* MgPt5P (P4/mmm): HSEsol D(E) averaged from about 0.2 eV below to about 0.2 eV above EF 0.309 states/eV per atom
* MgLa2TiO6 (C2/m): CHGNet 0.3.0+D3(BJ) (machine-learned potential) cell volume per atom 12.1 Å³ per atom [experiment: MgLa2TiO6 (P21/c): volume = 12.10 Å³/atom (diffraction)]
* InAl3P3Sb (Pmm2), in the unit cell of GaAl3P3Sb: evGW0@r²SCAN computed bandgap energy 1.56 eV
* fct CoPt, +1% [001] uniaxial strain: r2SCAN meta-GGA magnetic moment 1.21 Bohr magnetons per atom [experiment: unstrained CoPt (P4/mmm): net moment = 1.2 μB/atom]
* La3AuS6 (P-1), -3.6% biaxial strain in the (001) plane: r2SCAN meta-GGA cell volume per atom 25.4 Å³ per atom
* AlBN2 (Pmc2_1), (100)-plane biaxial strain: -1.2%: optPBE-vdW cell volume per atom 8.1 Å³ per atom
* NaLa2TaS6 (P21/c): r2SCAN meta-GGA formation energy from the elements -1.91 eV atom⁻¹
* TiNbGe (I4/mmm): WC D(E) averaged from about 0.2 eV below to about 0.2 eV above EF 0.558 states/eV per atom
* MgHg4STe4 (Imm2): DFT-LDA cell volume per atom 31.5 Å³ per atom
* PdAuPtSn2 (P3m1): BLYP D(E) averaged from about 0.2 eV below to about 0.2 eV above EF 0.302 states/eV per atom
* PNO (Cc), +1% biaxial strain in the (001) plane: DSH computed lowest direct bandgap 9.041 eV
* BeCu2Cl4 (I-42m), under 16 GPa: DFT (PBEsol) minimum optical phonon frequency ω_min at the Γ point (imaginary modes negative) 46.48 1/cm, ⟨ε∞⟩ 4.695, directionally averaged long-wavelength refractive index 2.167, birefringence Δn (ne − no) 0.080
* In2AlGaTe2Se2 (P1): rSCAN (remark: doubtful: it includes the strain energy of another functional's geometry) formation energy from the elements -0.54 eV atom⁻¹
* Ba4AgZn (P4/mmm): HSE03+SOC D(E) averaged from about 0.2 eV below to about 0.2 eV above EF 1.085 states/eV per atom
* Ag2TeS (Cmc2_1): mBEEF cell volume per atom 25.6 Å³ per atom
* CsNaLiP (R3m): OFR2 (remark: doubtful: the gap is so narrow that the bands may be inverted) average electron effective mass 0.15 mₑ
* Ga5Al3TeSe7 (P3m1), (0001)-plane biaxial strain: -2.25%, cell clamped out of plane: r²SCAN+D3(BJ) minimum optical phonon frequency ω_min at the Γ point (imaginary modes negative) 13.44 1/cm
* MgTe (R3m): DFT (PBEsol) cell volume per atom 33.4 Å³ per atom [experiment: MgTe (P63mc): volume = 33.00 Å³/atom (diffraction)]
* MgZn3Se3Te (Pmm2): r²SCAN+rVV10 (remark: doubtful: it includes the strain energy of another functional's geometry) formation energy from the elements -0.88 eV atom⁻¹
* Fe2AlB2 MAB phase: r2SCAN meta-GGA magnetic moment 0.60 Bohr magnetons per atom [experiment: net moment = 0.48 μB/atom (at 2 K, by magnetometry, on a single crystal)]
* CaZnGa3 (I-4m2): vdW-DF3-opt1 (remark: doubtful: it includes the strain energy of another functional's geometry) formation energy from the elements -0.41 eV atom⁻¹
* Pd2Ag2Al (I4/mmm): WC (remark: without LO-TO splitting) highest optical phonon frequency at Γ 328 1/cm
* In2CuGa3O6 (C2/m), (001)-plane biaxial strain: -3%: HSE06 hybrid DFT computed bandgap energy 0.00 eV
* ZrTaAlC (P-3m1): HSE12 computed bandgap energy 0.00 eV